- TlInSeCl6 [I-4], -2.4% uniaxial strain along [001]: MACE-MPA-0 (machine-learned potential) (remark: doubtful: the cell's symmetry or starting geometry may have kept it from a lower structure) energy difference ΔE with respect to the unstrained lattice 4.862 meV/atom, uniaxial stress σ (positive in tension) 0.172 GPa
- ZnFeSe2 [P-4m2]: rVV10 (remark: not the ground state) crystal density 5.156 g/cm^3, mean nearest-neighbor separation 2.527 Å, lattice constant a 4.047 Å, lattice constant c 5.491 Å, mean distance between the zinc site and the 8 closest atoms 2.694 Å
- SnIn2S2Te2 [R3m]: rVV10 electronic density of states near the Fermi level (within about 0.2 eV) 0.303 states/eV per atom
- MgZn3O4 [Cmmm]: RS-DDH theoretical energy band gap 3.5 eV [experiment: Mg0.25Zn0.75O (alloy, wurtzite, P63mc): band gap = 3.8 eV (film, 300 K, optical absorption)]
- BaNbNO2 [P4mm]: DFT-PBEsol theoretical energy band gap 1.0 eV [experiment: BaNbNO2 (alloy, Pm-3m): band gap = 1.8 eV (optical absorption edge)]
- L10 MnPd [P4/mmm]: HISS (remark: not the ground state) lowest zone-centre optic mode frequency (negative when imaginary) 188.1 cm-1
- Ti3TaRu4 [P4/mmm]: AM05 electronic density of states near the Fermi level (within about 0.2 eV) 0.466 states/eV per atom
- Sr2AuZn [R3m]: DFT-HSE06 (remark: without LO-TO splitting) highest phonon wavenumber at q = 0 (without LO–TO splitting) 155 cm-1
- Cu4Si2S4TeSe [Cm]: SevenNet-0 (machine-learned potential) speed of sound (shear waves, polycrystal) 2.092 km s⁻¹, elastic Debye temperature θD 259.2 K
- Zr2HgN [Cmcm], on the lattice of Zr2ZnN: DFT-PBEsol electronic density of states near the Fermi level (within about 0.2 eV) 0.465 states/eV per atom
- Au5Sn [C2]: DFT (LDA) electronic density of states near the Fermi level (within about 0.2 eV) 0.292 states/eV per atom
- MgAg2SnS4 [I-4]: PET-OMAD-S (machine-learned potential) bulk modulus B0 57 GPa
- CuBiO2 [C2/m]: DFT-r2SCAN lowest zone-centre optic mode frequency (negative when imaginary) 51.99 cm-1
- Mg2Ge [P4/nmm]: DFT-PBEsol mean atomic volume 20 A^3/atom
- ScPdSi [P-62m]: vdW-DF3-opt2 (remark: doubtful: it includes the strain energy of another functional's geometry) heat of formation -1.0 eV/atom
- MgMo2O4 [Fd-3m], at 9 GPa: PBEsol+DMFT largest paramagnetic-state d-shell local moment at long times 0.322 Bohr magnetons, maximum short-time (τ = 0) d-shell moment 1.734 Bohr magnetons, quasiparticle mass renormalisation 1.403
- ordered HgS0.5Se0.5 [Pmc21]: DFT-PBEsol bulk modulus B0 55 GPa
- RbNa2SbSeS3 [Cm]: DFT-r2SCAN (remark: without LO-TO splitting) highest phonon wavenumber at q = 0 (without LO–TO splitting) 376 cm-1
- Mg2EuAs2 [P-3m1], -1% biaxial strain in the (0001) plane: DFT-r2SCAN theoretical energy band gap 0.0 eV
- ordered In0.75Ga0.25 [Pm-3m]: DFT-PBEsol lowest zone-centre optic mode frequency (negative when imaginary) 55.23 cm-1
- Sc2Ga2AlN5 [R3m]: r2SCAN+D3(BJ) lowest zone-centre optic mode frequency (negative when imaginary) 100.2 cm-1, average electronic part of the relative permittivity 7.432, directionally averaged long-wavelength refractive index 2.726, ne − no -0.050
- TiSi4C5 [Imm2]: DD-r2SCANH theoretical energy band gap 2.2 eV
- Ta4W5 [P-3m1]: EAM (force field) bulk modulus B0 249 GPa
- TiRu3 [Pm-3m]: PET-OMat-S (machine-learned potential) lowest zone-centre optic mode frequency (negative when imaginary) 113.5 cm-1